* Mn2NiP (space group P4/nmm), non-spin-polarized: r²SCAN+rVV10 volume 10.3 Å³/atom
* ScPtSi (space group P-62m), compare: structure: RPBE against the same structure energy in RPBE above the lower structure in its try's report 47 meV per atom
* Li3Mn2ZnAs3 (space group P3m1): r²SCAN+rVV10 volume 17.6 Å³/atom
* CsMn(CN)3 (space group I4/mmm): r²SCAN+rVV10 net magnetic moment 0.00 μB/atom
* MnInCl3 (space group R-3): r²SCAN with spin-orbit coupling in second variation orbital moment of the most magnetic atom in r2SCAN 0.001 μB
* BeHCl (space group P21/c): HSE06 hybrid DFT computed least direct gap 6.64 eV
* disilver selenide (Ag2Se) (space group P21/c): r2SCAN meta-GGA volume 20.4 Å³/atom; vs experiment: Ag2Se (P212121): volume = 19.80 Å³/atom (diffraction)
* CaMnTeO6 (space group P312): r²SCAN+U density 4.74 g/cm³, energy above competing phases -67 meV/atom
* Rb3LuBr6 (space group R-3c): r²SCAN+rVV10 net magnetic moment 0.00 μB/atom
* U2Si (space group Pnma): r2SCAN meta-GGA net magnetic moment 0.00 μB/atom
* Ho3Mg3CuGa2 (space group P-62m), element: H: r2SCAN meta-GGA mean binding energy of the H that fills it 0.47 eV
* Fr5Zr2Br2F11 (space group I4/mmm): HSE06 hybrid DFT computed band gap 5.17 eV
* NaYSe2 (space group Fd-3m): DFT (PBE) computed band gap 1.78 eV
* NaLi2LuP2 (space group P-3m1): r2SCAN meta-GGA volume 17.2 Å³/atom
* PrMgAl4 (space group F-43m): r²SCAN+rVV10 formation energy -0.22 eV/atom
* RbPt3Hg4Bi (space group P6/mmm): r2SCAN meta-GGA shear modulus 23 GPa, Young's modulus 63 GPa
* zirconium oxide (ZrO2) (space group P42/m): DFT (PBE) density 3.34 g/cm³, energy above competing phases 144 meV/atom, cohesive energy 7.42 eV/atom; vs experiment: ZrO2 (monoclinic, P21/c): cohesive energy = 7.562 eV per atom (0 K); ZrO2 (phase not stated): density = 6.1 g/cm³ (structural zirconia ceramic)
* Ti3Fe4Ge (space group I41/amd): DFT (PBE) formation energy -0.44 eV/atom
* HfI2Br2 (space group P2/c): HSE06 hybrid DFT computed band gap 3.21 eV
* lutetium orthoarsenate (LuAsO4) (space group Cmcm): DFT (PBE) volume 13.1 Å³/atom; vs experiment: LuAsO4 (I41/amd): volume = 12.53 Å³/atom (diffraction)
* GdTe2O5Cl (space group I4/mmm): r²SCAN+rVV10 volume 14.2 Å³/atom
* Ti2RuAl (space group Fm-3m): r2SCAN meta-GGA volume 15.1 Å³/atom
* TaReB (space group Pmma): DFT (PBE) volume 12.6 Å³/atom
* Na4O(O2) (space group C2/m): DFT (PBE) bulk modulus 44 GPa
* rhenium monocarbide (ReC) (space group Pmma): DFT (PBE) net magnetic moment 0.00 μB/atom
* EuNiSi (space group I41md): r2SCAN meta-GGA formation energy -0.56 eV/atom
* BeB3P3O13 (space group P1): r2SCAN meta-GGA formation energy -2.45 eV/atom
* cesium monoxide (Cs2O) (space group P21/c): r2SCAN meta-GGA computed band gap 1.64 eV; vs experiment: Cs2O (R-3m): optical gap = 1.65 eV (an indirect edge, at 4.2 K, by optical absorption)
* Cs2HgPdCl6 (space group I4/mmm): r²SCAN+rVV10 volume 28.9 Å³/atom; vs experiment: volume = 30.03 Å³/atom (diffraction)
* AuPO3 (space group Ima2): HSE06 hybrid DFT formation energy -1.49 eV/atom
* RbScO2 (space group P63/mmc): HSE06 hybrid DFT computed least direct gap 5.59 eV
* TmMgAg (space group P-62m): DFT (PBE) formation energy -0.28 eV/atom